[PBE] Fe4Co3Ni (space group Cmmm): average volume per atom = 12 Å3/atom
[r2SCAN] GeSi4C4Sn (space group P3m1): average volume per atom = 13 Å3/atom
[PBEsol] Ti3Mn3InSb (space group Amm2) (remark: doubtful): average volume per atom = 15 Å3/atom
[LDA] InGa2AlO6 (space group R3), -2.25% uniaxial strain along [1-100]: average volume per atom = 10 Å3/atom
[r2SCAN] InAlBi2 (space group Amm2): density of electronic states g(E) within roughly 0.2 eV on either side of the Fermi level = 0.361 states/eV per atom, average electron speed at the Fermi level = 9.067 10⁵ m/s, G_VRH = 22.87 GPa, modulus of elasticity (Hill average) = 58.01 GPa, Poisson's ratio (Voigt–Reuss–Hill average) = 0.268, longitudinal sound velocity vl (polycrystalline) = 2.969 km/s
[PBEsol] In3GaN4 (space group C2/m), +1.6% biaxial strain in the (001) plane, other dimensions held: energy difference ΔE with respect to the unstrained lattice = 7.550 meV atom⁻¹, average in-plane stress (tensile positive) = 6.381 GPa
[SCAN] Ni2Sn (space group P6_3/mmc): density of electronic states g(E) within roughly 0.2 eV on either side of the Fermi level = 0.600 states/eV per atom
[PBEsol] HfSi3O8 (space group C2): average volume per atom = 18 Å3/atom
[PBE] La2NP (space group R-3m) (remark: without LO-TO splitting): ω_max(Γ) = 346 cm⁻¹
[HSE06] double perovskite cesium silver indium bromide, at 1.5 GPa: calculated direct band gap = 1.134 eV [measured: Cs2AgInBr6 (Fm-3m) at ambient pressure: optical gap 2.36 eV (powder, diffuse reflectance)]
[MACE-MPA-0 (machine-learned potential)] manganese (space group Im-3m), at 9 GPa: average volume per atom = 10 Å3/atom [measured: Mn (I-43m) at ambient pressure: volume 12.20 Å³/atom (diffraction)]
[MACE-MPA-0 (machine-learned potential)] scandium aluminate (space group R32): C44 = 88.81 GPa, Poisson's ratio (Voigt–Reuss–Hill average) = 0.281, longitudinal sound velocity vl (polycrystalline) = 9.113 km/s, polycrystalline shear wave velocity = 5.029 km/s, Debye characteristic temperature from elastic data = 766.1 K [measured: ScAlO3 (Pnma): longitudinal speed of sound 9.25 km/s (polycrystal, bulk density 4.15 g/cm3); ScAlO3 (perovskite, Pnma): transverse speed of sound 5.72 km/s (isotropic aggregate)]
[PBE] Li2TaNbO6 (space group R-3), at 3 GPa: calculated direct band gap = 2.987 eV
[PET-OMat-S (machine-learned potential)] cubic Laves phase GdPt2: average volume per atom = 19 Å3/atom [measured: volume 18.54 Å³/atom (diffraction)]
[r2SCAN] silica (space group C222_1), +2% uniaxial strain along [001]: energy difference ΔE with respect to the unstrained lattice = 0.518 meV atom⁻¹, σ (uniaxial, tension positive) = 0.898 GPa
[HSE06] Ag2CeYSe4 (space group C2/m): magnetic moment = 0.1 μB per atom
[r2SCAN] WMoSe4, two-dimensional structure, +1% biaxial strain in its plane: average nearest-neighbor distance ⟨dNN⟩ = 2.538 Å, z_max − z_min of the atomic positions = 3.297 Å, shortest bond length from Mo to its first coordination sphere = 2.541 Å, maximum first-shell Mo–neighbour separation r_max = 2.547 Å
[LDA] potassium hexachloroniobate(V) (space group F-43m), +2.4% biaxial strain in the (001) plane: wavenumber of the lowest-lying optical phonon at the Brillouin zone centre (negative if imaginary) = -37.16 cm⁻¹
[PBEsol] δ-Ni5Ga3, -2% uniaxial strain along [001]: average volume per atom = 11 Å3/atom [measured: unstrained Ni5Ga3 (Cmmm): volume 11.92 Å³/atom (diffraction)]
[SevenNet-0 (machine-learned potential)] Al2S2Te (space group I4_1md): G_VRH = 14.78 GPa, modulus of elasticity (Hill average) = 35.57 GPa, C11 = 45.90 GPa, C12 = 7.43 GPa, C13 = 10.01 GPa, C33 = 34.09 GPa
[PBEsol] Ni3Sn2Bi2 (space group C2/m), +0.75% biaxial strain in the (001) plane: average volume per atom = 19 Å3/atom
[PBE+D3(BJ)] Sb4SSe2Te3 (space group Cm), -1% biaxial strain in the (001) plane: maximum first-shell Se–neighbour separation r_max = 2.989 Å, (001) out-of-plane strain = 0.805 %
[LDA] VSnSe2S2 (space group P3m1): magnetic moment = 0.2 μB per atom
[LDA] MnNiCl2I2 (space group Cm), +2.4% uniaxial strain along [001]: average volume per atom = 23 Å3/atom
[r2SCAN] Cu5Co3 (space group P-6m2): calculated band gap = 0.0 eV
[PBEsol] Cu2InGaO4 (space group P-3m1), at 3 GPa: relative change in volume ΔV/V0 = -2.090 %
[PBE+D3] Ag2CuAl (space group P3m1) (remark: doubtful): average electron speed at the Fermi level = 9.422 10⁵ m/s
[LDA] VO2(B) (space group C2/m), +2.25% shear strain between [010] and [100]: magnetic moment = 0.3 μB per atom
[PBE+D3(BJ)] Ta2NbSe2Te4 (space group Cm): heat of formation = -0.6 eV/atom
[LDA] Cu2OSe (space group P3m1): average volume per atom = 14 Å3/atom
[B3LYP] CoZnO3 (space group R-3), +1% uniaxial strain along [0001]: highest spin moment of any atom = 0.533 μ_B
[r2SCAN+D3(BJ)] VGe2Sb (space group P3m1): density of electronic states g(E) within roughly 0.4 eV on either side of the Fermi level = 0.581 states/eV per atom